compound & space group & system & theory & result & observed \\
\hline
Cd$_{2}$Sb$_{3}$Br & C2/c, monoclinic & - & r2SCAN+rVV10 & total magnetic moment per atom 0.00 μB per atom & - \\
MnTcBr$_{6}$ & R$\bar{3}$, rhombohedral & double counting: following, kelvin: 600 & PBEsol+DMFT at 600 K, paramagnetic & paramagnetic DFT+DMFT gap 1.5 eV; DMFT long-time local moment along one axis in the paramagnetic state, maximum over sites 4.8 μB; largest unscreened (instantaneous) local moment along one axis within DMFT 4.83 μB & - \\
CaCo$_{2}$P$_{2}$ & I4/mmm, tetragonal & spin-restricted & DFT-r2SCAN & formation energy per atom -0.81 eV/atom & - \\
YbSb2O4Br & P4/mmm & - & DFT-r2SCAN & D$_{calc}$ 7.24 g/cm³; formation energy with respect to competing phases -31 meV/atom; cohesive energy 4.49 eV/atom; N(E$_{F}$) 0.17 per eV per atom & - \\
W$_{2}$MnRuP$_{4}$ & Pc, monoclinic & - & DFT-r2SCAN & formation energy per atom -0.46 eV/atom & - \\
CoGeF$_{6}$ & R$\bar{3}$, rhombohedral & - & DFT-r2SCAN & largest local moment 2.64 μB; spontaneous magnetization 0.00 T; energy by which FM order is favored over the best competing order -2 meV per magnetic atom & - \\
ScCo$_{3}$B$_{2}$ & P6/mmm, hexagonal & - & DFT-r2SCAN & cell volume per atom 10.1 Å^3/atom & volume 10.27 Å³/atom (diffraction) \\
LaGe2 & Fd-3m & - & DFT-PBE & total magnetic moment per atom 0.00 μB per atom & - \\
half-Heusler HfRhSb & F$\bar{4}$3m, cubic & - & DFT-PBE & total magnetic moment per atom 0.00 μB per atom & - \\
IrW$_{2}$Te$_{4}$I$_{3}$ & P312, trigonal & - & r2SCAN+D4 & cell volume per atom 30.0 Å^3/atom & - \\
Li3LaP2 & P-3m1 & - & DFT-r2SCAN & cell volume per atom 17.9 Å^3/atom & - \\
Co6H & P-3m1 & - & DFT-r2SCAN & total magnetic moment per atom 0.00 μB per atom & - \\
RaBiO$_{2}$Br & C2/m, monoclinic & - & DFT-HSE06 & calculated band gap 4.60 eV & - \\
Cs$_{3}$Au$_{2}$Br & P4/mmm, tetragonal & - & r2SCAN+rVV10 & D$_{calc}$ 6.43 g/cm³; formation energy with respect to competing phases 5 meV/atom; cohesive energy 2.80 eV/atom & - \\
Rb$_{2}$NiP$_{2}$ & Immm, orthorhombic & - & DFT-r2SCAN & D$_{calc}$ 3.60 g/cm³; formation energy with respect to competing phases 74 meV/atom; cohesive energy 3.08 eV/atom; N(E$_{F}$) 0.31 per eV per atom & - \\
Sr$_{8}$NiN & P$\bar{3}$m1, trigonal & - & PET-OMat, harmonic (on a structure that the potential relaxed and DFT didn't) & minimum optical mode frequency at Γ from a machine-learning force field (MLFF, imaginary modes negative) 7 cm-1; highest Γ-point phonon frequency without LO-TO splitting (machine-learning potential) 274 cm-1; lowest vibrational wavenumber among modes that double the unit cell (machine-learned force field, negative when imaginary) 3 cm-1; imaginary soft-mode frequency from an ML potential (most negative value, 0 if none) 0 cm-1; highest phonon frequency from a machine-learned interatomic potential 333 cm-1; first moment of the normalised phonon DOS from a machine-learned potential 106 cm-1 & - \\